formula, space group, system, lab value, functional, remark, result
niobium iridium germanide NbIrGe, Pnma, (001) slab, -, DFT (r2SCAN), -, work function 4.50 eV
Zn3TeSe2, P3m1, -, -, r²SCAN+rVV10, -, energy of formation -0.70 eV per atom
AsPSe3, P2_1/c, -, -, hybrid DFT (HSE06), -, computed band gap 2.15 eV
NaNiP, P4/nmm, -, -, r²SCAN+rVV10, -, density 3.90 g/cm³; cohesive energy 3.70 eV/atom; states at Fermi level 0.60 per eV per atom
lanthanum bismuth oxide LaBiO3, P4/nmm, -, -, r²SCAN+D4, -, energy of formation -2.53 eV per atom
NaCl-type ScSb, -, -, "formation enthalpy -224 kJ/mol (298 K, direct synthesis calorimetry)", DFT (PBE), -, energy of formation -0.95 eV per atom
platinum silicide Pt5Si2, I4/mmm, -, -, DFT (r2SCAN), -, density 15.87 g/cm³; cohesive energy 6.06 eV/atom; states at Fermi level 0.30 per eV per atom
"WSe2–WS2 mixed crystal with 30% WS2 and Nb impurities at a density of 10^20.62 cm⁻³ (growth conditions: 950 °C, anion share 0.7)", -, -, -, our DFT code (r²SCAN), -, log10 of the holes per cm³ 20.62; acceptor level 0.0905 eV; supersaturation -0.189 eV
orthorhombic BeSiN2, Pna2_1, (100) slab, -, r²SCAN+rVV10, -, surface energy 2.85 J/m²
AcSBr, P63mc, -, -, DFT (r2SCAN), -, volume 34.3 Å³ per atom
NiPtGe, Pnma, "(101) surface, no spin", -, DFT (r2SCAN), -, work function 4.95 eV
lithium aluminum tin selenide LiAlSnSe4, I-4, -, -, r²SCAN+rVV10, -, energy of formation -0.87 eV per atom
"Ga-doped GeSi (50% Si, [Ga] = 10^18.7 cm⁻³) grown at 900 °C", -, -, -, VASP (PBEsol), "in holes, at the solubility limit", log10 of the doping limit per cm³ 20.68
titanium nitride Ti7N8, Fm-3m, compare: mixture, -, DFT (PBEsol), -, volume in PBEsol 9.69 Å³ per atom; formation energy in PBEsol -1.775 eV per atom
"ClV (q = +1) in zinc-blende SiC with isotope fractions of 7% ²⁹Si and 2.7% ¹³C under applied strain components of +2%, +2% and +2%", -, -, -, VASP (PBE) and PyCCE, -, contact coupling a of ¹³C at C1 31.7 MHz; nuclear memories per centre 0.974; Ramsey time T2* 1.05 µs; Hahn-echo time T2 1.02 ms
Tl3PO4, P6_3, -, -, r²SCAN+rVV10, -, density 7.91 g/cm³; energy above competing phases -184 meV/atom; cohesive energy 4.45 eV/atom
Mg3BN3, P63/m, -, "Mg3BN3 (hexagonal, Mg3BN3(I), low-pressure phase, P63/mmc): density 2.4 g/cm³ (calculated from lattice parameters)", r²SCAN+rVV10, -, density 2.98 g/cm³; energy above competing phases 31 meV/atom; cohesive energy 4.79 eV/atom
PdTl2 intermetallic, Fm-3m, -, -, r²SCAN+rVV10, -, energy of formation -0.13 eV per atom
PtGaAl intermetallic, F-43m, -, -, DFT (r2SCAN), -, volume 17.2 Å³ per atom
RaTaAsO5, Pnma, -, -, DFT (r2SCAN), -, computed band gap 2.96 eV
lithium calcium hydride LiCaH3, Pnma, "element: H, temperature: 600, vacancies: 2", -, "PET-MAD corrected by r²SCAN, by classical dynamics", -, "log10 of H's tracer diffusion coefficient (or its upper limit) at 600 K with 2% of its sites empty, in dynamics under a potential corrected by DFT -5.55 cm²/s; log ionic conductivity of H (or its upper limit) at 600 K with 2% of its sites empty -0.22 log₁₀ of S/cm; activation energy of H's diffusion with 2% of its sites empty, in dynamics under a potential corrected by DFT 0.21 eV"
BaPtAu, P63/mmc, -, -, r²SCAN+rVV10, -, energy of formation -0.70 eV per atom
YPd2Si2, I4/mmm, (101) surface, -, DFT (r2SCAN), -, surface energy 1.66 J/m²
LiGaCO4, Pnma, -, -, DFT (PBEsol), -, energy of formation -1.73 eV per atom